Computed values

Task: estimate the PBE result for Mg₂La (Fd-3m, no. 227).
Answer: volume 28.1 Å³/atom
When it is measured, the volume is 28.49 Å³/atom (295 K, diffraction).

Q: What does LDA give for KLaO₂ (R-3m, no. 166)?
A: The volume is 17.6 Å³/atom.
In the lab, KLaO2 (R-3m) shows a volume of 18.49 Å³/atom (diffraction).

Q: What does WC give for Al₃BP₄ (P-43m, no. 215)?
A: The volume is 18.0 Å³/atom.

Q: What does PBE+D3(BJ) give for rhombohedral Sb (R-3m) (-0.5% uniaxial strain along [1-100])?
A: The volume is 29.7 Å³/atom.
Measurements on unstrained Sb (R-3m) find a volume of 29.96 Å³/atom (4 K, diffraction).

Task: estimate the PBEsol result for zircon-type LuVO₄ (I4₁/amd, no. 141).
Answer: volume 12.7 Å³/atom
Experimentally, LuVO4 (I41/amd) has a volume of 12.80 Å³/atom (298 K, diffraction).

Q: What does RPBE give for ZnO?
A: The volume is 12.7 Å³/atom.
Experimentally, it has a volume of 11.90 Å³/atom (293 K, diffraction).

Q: What does WC give for SiGe (Imm2, no. 44)?
A: The volume is 22.7 Å³/atom.

Q: What does PET-OMAD-S (machine-learned potential) give for chalcopyrite LiInTe₂ (I-42d, no. 122)?
A: The volume is 32.4 Å³/atom.

Q: What does vdW-DF2 give for NiAl₃ (P-6m2, no. 187)?
A: The volume is 15.4 Å³/atom.

Task: estimate the PBE result for T2-MgAl₂C₂.
Answer: volume 11.6 Å³/atom
Measurements on it find a volume of 11.49 Å³/atom (298 K, diffraction).

Q: What does LDA give for zinc-blende CdSe (F-43m, no. 216) (3 GPa)?
A: The volume is 26.3 Å³/atom.
In experiments on CdSe (P63mc) at ambient pressure, the volume is 28.05 Å³/atom (diffraction).

Task: estimate the PBEsol result for Y₂C (R-3m, no. 166) (6 GPa).
Answer: volume 20.5 Å³/atom
In experiments on Y2C (R-3m) at ambient pressure, the volume is 22.71 Å³/atom (diffraction).